{"compound": "LaBiFe2O6", "space_group": "R3", "system": "under biaxial strain of -1.6% in the (0001) plane", "method": "PET-OMat-S (machine-learned potential)", "average volume per atom [A^3/atom]": 12.5}
{"compound": "Bi2TaSbO8", "space_group": "Cm", "system": "under biaxial strain of +1.5% in the (010) plane", "method": "PBEsol", "average volume per atom [A^3/atom]": 13.9}
{"compound": "SnCuS2", "space_group": "P4mm", "system": "pressure: 2 GPa", "method": "rVV10", "average volume per atom [A^3/atom]": 21.4}
{"compound": "NaAuC2N2", "space_group": "R-3", "method": "r2SCAN+rVV10", "average volume per atom [A^3/atom]": 16.6}
{"compound": "Hf3ZrS8", "space_group": "C2/m", "system": "ε_[001] = +2%, uniaxial", "method": "PBE+D3(BJ)", "average volume per atom [A^3/atom]": 21.9}
{"compound": "ZnLi", "space_group": "Pm-3m", "method": "PBEsol", "average volume per atom [A^3/atom]": 14.1, "measured": "ZnLi (Fd-3m): volume = 15.14 Å³/atom (diffraction)"}
{"compound": "6H-SiC", "space_group": "P6_3mc", "method": "r2SCAN+D4", "average volume per atom [A^3/atom]": 10.3, "measured": "volume = 10.36 Å³/atom (6-layer polytype, diffraction)"}
{"compound": "willemite-II Si3N4", "system": "ε_[001] = -1.5%, uniaxial", "method": "PBE", "average volume per atom [A^3/atom]": 9.7, "measured": "unstrained Si3N4 (P63/m): volume = 10.40 Å³/atom (295 K, diffraction)"}
{"compound": "HfZrGe2O8", "space_group": "I-4m2", "method": "SevenNet-0+D3(BJ) (machine-learned potential)", "average volume per atom [A^3/atom]": 11.9}
{"compound": "YVO4", "space_group": "Cmmm", "system": "pressure: 7.5 GPa", "method": "PBE", "average volume per atom [A^3/atom]": 11.9, "measured": "YVO4 (I41/amd) at ambient pressure: volume = 13.28 Å³/atom (diffraction)"}
{"compound": "HfTaNbN3", "space_group": "Imm2", "system": "at 8 GPa", "method": "PBEsol", "average volume per atom [A^3/atom]": 10.5}
{"compound": "Ti5SiN8", "space_group": "F-43m", "system": "under biaxial strain of -2% in the (001) plane", "method": "r2SCAN", "average volume per atom [A^3/atom]": 10.2}
{"compound": "cubic CsSrBr3", "method": "PBEsol", "average volume per atom [A^3/atom]": 41.1}
{"compound": "NbMoN2", "space_group": "P-6m2", "method": "PBEsol", "average volume per atom [A^3/atom]": 10.1}
{"compound": "Rh4SbAs", "space_group": "R-3m", "method": "PBEsol", "average volume per atom [A^3/atom]": 16.5}
{"compound": "ScAl3N4", "space_group": "Cm", "method": "r2SCAN", "average volume per atom [A^3/atom]": 11.3}
{"compound": "EuSiCO", "space_group": "P3m1", "method": "LDA", "average volume per atom [A^3/atom]": 15.4}
{"compound": "Ta10Ge3Si3", "space_group": "Fmm2", "system": "ε_[100] = +2%, uniaxial", "method": "PBE", "average volume per atom [A^3/atom]": 16.6}
{"compound": "FeCo2Pt", "space_group": "Pmmm", "method": "PBEsol", "average volume per atom [A^3/atom]": 11.9}
{"compound": "HfZrN2", "space_group": "P-6m2", "method": "PBEsol", "average volume per atom [A^3/atom]": 11.9}
{"compound": "RuCu2Al6", "space_group": "I4/mmm", "system": "pressure: 1.5 GPa", "method": "r2SCAN", "average volume per atom [A^3/atom]": 15.9}
{"compound": "δ′-Ti2N", "method": "PBE", "average volume per atom [A^3/atom]": 12.7, "measured": "volume = 12.58 Å³/atom (diffraction)"}
{"compound": "BiSbO4", "space_group": "Cmmm", "system": "ε_[001] = +0.8%, uniaxial", "method": "PBE+D3", "average volume per atom [A^3/atom]": 14.9, "measured": "unstrained BiSbO4 (C2/c): volume = 12.86 Å³/atom (293 K, diffraction)"}
{"compound": "Cd2SeTe", "space_group": "P3m1", "system": "under biaxial strain of +3% in the (0001) plane", "method": "PBE", "average volume per atom [A^3/atom]": 33.9}
{"compound": "Nb6V4Pt5", "space_group": "P4_2/mnm", "method": "PBE", "average volume per atom [A^3/atom]": 16.1}
{"compound": "MgMo4Al", "space_group": "C2/m", "system": "under biaxial strain of +2.4% in the (001) plane", "method": "r2SCAN", "average volume per atom [A^3/atom]": 16.6}
{"compound": "Tl3SbI6", "space_group": "Fm-3m", "system": "pressure: 6 GPa", "method": "PET-OMat-S (machine-learned potential)", "average volume per atom [A^3/atom]": 38.4}
{"compound": "Sr2CdWO6", "space_group": "Imm2", "method": "PBEsol", "average volume per atom [A^3/atom]": 13.9}
{"compound": "δ-TaN", "space_group": "Fm-3m", "method": "LDA", "average volume per atom [A^3/atom]": 10.2, "measured": "TaN (P6/mmm): volume = 11.28 Å³/atom (diffraction)"}
{"compound": "NaLaTi2O6", "space_group": "I-42m", "system": "pressure: 4 GPa", "method": "PBEsol", "average volume per atom [A^3/atom]": 11.2}
{"compound": "BaCaHf2O6", "space_group": "P4/mmm", "system": "pressure: 10 GPa", "method": "PBEsol", "average volume per atom [A^3/atom]": 13.1}
{"compound": "Pt3Zn3Sn2", "space_group": "Pmm2", "system": "ε_[100] = -2%, uniaxial", "method": "r2SCAN", "average volume per atom [A^3/atom]": 16.7}